| Crystal | Symmetry | Case | Functional | Remark | Result | observed |
|---|---|---|---|---|---|---|
| CuGaS2 | P3m1 | - | SevenNet-0 (machine-learned potential) | without LO-TO splitting | top optical phonon 372 cm⁻¹ | CuGaS2 (chalcopyrite, I-42d): highest zone-centre phonon = 372 cm⁻¹ (Raman spectroscopy) |
| TiNiSi2 | P4/mmm | titanium-site niobium, 1 out of 8 | PBEsol | - | density of states within about 0.4 eV of the Fermi level 0.503 states/eV per atom | - |